Calculated properties

When Ga4NP3 (R3m) is calculated with DFT-PBE, the lattice constant a is 3.746 Å, the lattice constant c is 36.65 Å, the density is 4.314 g/cm³ and the mean distance to the nearest neighbour is 2.228 Å. We ran DFT-PBEsol on AgAl$_4$ (P$\bar{6}$m2) and found that its lattice constant a is 2.886 Å, its lattice constant c is 22.69 Å, its density is 4.379 g/cm³, its mean distance to the nearest neighbour is 2.809 Å, its shortest distance from Ag to its first shell of neighbours is 2.778 Å and its longest distance from Ag to its first shell of neighbours is 2.886 Å. When PbHg$_2$SeTe$_2$ (Imm2) is calculated with DFT-r2SCAN, the density is 7.023 g/cm³, the mean distance to the nearest neighbour is 2.827 Å, the lattice constant a is 4.618 Å, the lattice constant b is 4.757 Å, the lattice constant c is 20.29 Å and the mean distance from the Hg site to its 4 nearest neighbours is 2.819 Å. We ran DFT-r2SCAN on an isolated sheet of ordered In$_{0.5}$Ga$_{0.5}$S$_{0.5}$Se$_{0.5}$ (+2% uniaxial strain along the shortest lattice vector) and found that its ionization energy is 6.3 eV. When Ni5Cu3Al4 (P3m1) is calculated with DFT-PBE, the calculated band gap is 0.0 eV. When Ag$_2$I$_3$ (R$\bar{3}$c) (external pressure of 3 GPa) is calculated with GFN1-xTB (tight binding), the calculated band gap is 0.0 eV. When NbRu$_3$O$_8$ (Cmmm) (external pressure of 2 GPa) is calculated with PET-OMat-S (machine-learned potential), the volume is 11 Å³ per atom. We ran PW91 on ordered Hf$_{0.5}$Zr$_{0.5}$S$_{0.75}$Se$_{1.25}$ (P3m1) (+3% isotropic strain within the (0001) plane) and found that its electron effective mass is 0.55 electron masses. We ran PET-OMat-S (machine-learned potential) on Cd$_3$SnS$_2$Te$_2$ (P4/mmm) and found that its formation energy is -0.3 eV per atom. We ran PET-OMat-S (machine-learned potential) on LiPd2Sb (Fm-3m) and found that its shear modulus (Hill average) is 26.61 GPa, its Young's modulus (Hill average) is 73.36 GPa, its elastic constant C11 is 113.0 GPa, its elastic constant C12 is 94.17 GPa, its elastic constant C44 is 51.55 GPa and its Poisson's ratio (Hill average) is 0.378. We ran TPSS on In$_2$GaAsSb$_2$ (C2) (56% unlike-species pairs, C2 ordering) (remark: doubtful: it includes the strain energy of another functional's geometry) and found that its energy relative to the Imm2 order is 8.651 meV/atom. When ordered Ga$_{0.5}$AlIn$_{0.5}$O$_3$ (R3) is calculated with GLLB-SC (remark: doubtful), the hole mass (harmonic mean over directions) is 2.059 m_e. When InAlO$_3$ (R3c) ((0001) plane strained biaxially by +1.5%, remaining dimensions unchanged) is calculated with DFT-PBE (remark: doubtful), the hole mass (harmonic mean over directions) is 3.256 m_e. We ran PET-OMat-S (machine-learned potential) on Ga4NAs2Sb (Pmm2) and found that its bulk modulus is 63 GPa. When CaCuAlSb$_2$ (P3m1) (-0.75% isotropic strain within the (0001) plane) is calculated with vdW-DF-C09, the volume is 25 Å³ per atom. When LaTaN$_2$O (Fmmm) (+1% axial strain in the [010] direction) is calculated with DFT-r2SCAN, the calculated smallest direct gap is 1.055 eV. Experimentally, unstrained LaTaN2O (alloy, Imma) has a band gap of 2.0 eV (optical measurement). We ran HSE06@PBE on Ga$_3$Al$_3$P$_5$As (Pmm2) (+1% uniaxial deformation along [100], cell otherwise fixed) and found that its calculated band gap is 2.1 eV. We ran PW91 on ordered Cs$_{0.5}$Li$_{1.5}$S (P$\bar{3}$m1) (-2% isotropic strain within the (0001) plane) and found that its electron effective mass is 0.44 electron masses. We ran DFT-PBE on Mn2SeTe (P-6m2) (remark: doubtful) and found that its density of states within about 0.2 eV of the Fermi level is 0.089 states/eV per atom. When Ga$_2$AlP$_2$As (P3m1) (-1% axial strain in the [1$\bar{1}$00] direction) is calculated with MACE-MPA-0 (machine-learned potential), the energy relative to the unstrained cell is 0.731 meV/atom and the uniaxial stress, positive in tension is -1.070 GPa. We ran PBE+D3(BJ) on NbReS$_2$Se$_2$ (P3m1) and found that its volume is 19 Å³ per atom. When ordered Na$_{0.5}$Li$_{0.5}$Ta$_{0.5}$Nb$_{0.5}$Se$_3$ (R3) is calculated with DFT-PBEsol, the formation energy is -0.7 eV per atom. When Ru2Rh3Co3 (P3m1) is calculated with DFT-r2SCAN, the magnetic moment is 0.9 μB per atom. When Cd$_4$Zn$_2$S$_5$Te (P3m1) is calculated with HSE03, the calculated band gap is 1.0 eV. When CdB$_4$Sn (Pmmm) is calculated with PET-MAD-S 1.6 (machine-learned potential) (remark: doubtful: it relaxed to a cell whose proportions differ from the given one's by over 8%), the formation energy is 0.5 eV per atom. When Zn3In2S6 (P3m1) (+0.75% uniaxial strain along [1-100]) is calculated with r2SCAN+D3(BJ), the volume is 21 Å³ per atom. Experimentally, unstrained Zn3In2S6 (P3m1) has a volume of 22.29 Å³/atom (diffraction). We ran HSE06@PBE on BeBrCl (Ima2) and found that its calculated smallest direct gap is 7.049 eV. When MnRuAs (P-62m) (-2% biaxial strain in the (0001) plane) is calculated with DFT-PBE, the lattice constant a is 6.391 Å, the lattice constant c is 3.695 Å, the density is 8.803 g/cm³, the mean distance to the nearest neighbour is 2.487 Å, the shortest distance from Ru to its first shell of neighbours is 2.413 Å and the longest distance from Ru to its first shell of neighbours is 2.471 Å. Measurements on unstrained MnRuAs (P-62m) find a = 6.516, c = 3.614 Å (diffraction). We ran PBE+D3(BJ) on WSnS4 (Pmma) (+0.5% uniaxial strain along [010]) and found that its energy relative to the unstrained cell is 0.275 meV/atom and its uniaxial stress, positive in tension is 0.673 GPa. When AgCuSnBi (P3m1) is calculated with DFT-PBEsol, the density of states within about 0.2 eV of the Fermi level is 0.382 states/eV per atom and the mean Fermi velocity is 8.628 10⁵ m/s. We ran TPSS on WSe$_3$ (Pm$\bar{3}$m) and found that its bulk modulus is 79 GPa. When Hf$_2$ZrSnS$_8$ (I$\bar{4}$2m) is calculated with SevenNet-0+D3(BJ) (machine-learned potential), the formation energy is -1.3 eV per atom.